Simulation summary

FrNaHgS2 (I-4m2) | PBEsol | electron effective mass m* 0.15 m_0
ScAgCuIn (F-43m) | RPA@r2SCAN | enthalpy of formation -0.31 eV per atom
Pd<sub>3</sub>Mg<sub>2</sub>In (P-3m1) | PBEsol | N(E) within ~0.4 eV of E<sub>F</sub> 0.384 states/eV per atom | highest Γ-point phonon frequency of the simulation cell 268.9 cm-1 | ΔE<sub>mix</sub> vs. Pm-3m PdIn and Pm-3m PdMg -43.84 meV/atom
CdSnTe2 (R-3m) | PBEsol | ab-plane ρ × λ 28.86 10⁻¹⁶ Ω m² | ρλ along the c-axis 27.86 10⁻¹⁶ Ω m²
Ta<sub>2</sub>ZnAl (Amm2) | PBEsol | cell volume per atom 16.0 A^3/atom
NiCu<sub>2</sub>Sn (P4/mmm) | LDA (remark: without LO-TO splitting) | ω<sub>max</sub>(Γ) 233 cm-1
Zn<sub>2</sub>SeS (R3m) | r2SCAN (remark: doubtful: the cell may not be fully relaxed; without LO-TO splitting) | ω<sub>max</sub>(Γ) 254 cm-1
CaYPt<sub>2</sub> (C2) | HSE06 | computed energy gap 0.00 eV
Sr<sub>4</sub>ZnAu (P4/mmm) | WC | enthalpy of formation -0.12 eV per atom
Mg2Nb2Zr (I4/mmm) | HSE06 | computed energy gap 0.00 eV
KNO<sub>3</sub>-III | rMS-RPBEl | cell volume per atom 18.6 A^3/atom [lab value: volume = 15.92 Å³/atom (diffraction)]
HfSeTe (F-43m) | r2SCAN | polycrystalline shear modulus in the Voigt-Reuss-Hill approximation 22.62 GPa | polycrystalline Young's modulus (Hill) 56.47 GPa | elastic stiffness c11 61.18 GPa | elastic stiffness c12 25.54 GPa | elastic stiffness c44 26.52 GPa | Poisson's ratio (Hill) 0.248
WNiPd<sub>3</sub> (Cm) | r2SCAN | cell volume per atom 14.0 A^3/atom
LaIr<sub>3</sub>Zn<sub>2</sub> (P6/mmm) | HSE06 | cell volume per atom 17.4 A^3/atom
Hf<sub>2</sub>GaC (R-3m), +0.75% uniaxial deformation along [11-20] | r2SCAN+SOC | N(E) within ~0.2 eV of E<sub>F</sub> 0.264 states/eV per atom | mean Fermi speed 6.656 10⁵ m/s
Ga<sub>2</sub>PbTe<sub>4</sub> (C2/m) | PBEsol | average distance from the Pb site to its 6 nearest neighbors 3.211 angstrom
TeAsCl (P6<sub>3</sub>mc) | PET-MAD-S 1.6+D3(BJ) (machine-learned potential) | K<sub>0</sub> 29 GPa
ZrCdGa<sub>2</sub> (P4/mmm), at p = 1.5 GPa | HISS | computed energy gap 0.00 eV
Mo<sub>2</sub>IrRh (P4/mmm), (001) biaxial strain, ε<sub>∥</sub> = +2.4%, ε<sub>⊥</sub> = 0 | HSE06 | N(E) within ~0.2 eV of E<sub>F</sub> 0.409 states/eV per atom | mean Fermi speed 8.398 10⁵ m/s | strain energy E<sub>s</sub> 37.48 meV/atom | mean in-plane stress (negative in compression) 16.35 GPa
SrSnP (P2<sub>1</sub>/m) | HSE06 | cell volume per atom 28.1 A^3/atom
IrNiGe (P4/nmm) | PBEsol | ab-plane ρ × λ 11.70 10⁻¹⁶ Ω m² | ρλ along the c-axis 9.070 10⁻¹⁶ Ω m² | Poisson's ratio (Hill) 0.434
LiBa<sub>2</sub>TiO<sub>6</sub> (Fm-3m), in the LiBa<sub>2</sub>RuO<sub>6</sub> lattice | r2SCAN+SOC | N(E) within ~0.2 eV of E<sub>F</sub> 0.652 states/eV per atom | maximum site-projected spin moment 0.467 μ_B | maximum absolute local orbital moment 0.008 μ_B
ilmenite-type ZnTiO<sub>3</sub>, +2.4% biaxial strain parallel to (0001) | HSE06 | computed energy gap 4.69 eV [lab value: unstrained ZnTiO3 (R-3): band gap = 3.06 eV]
LiF (Fm-3m), +1.6% biaxial strain in the (110) plane | PBEsol | strain energy E<sub>s</sub> 1.391 meV/atom | mean in-plane stress (negative in compression) 2.571 GPa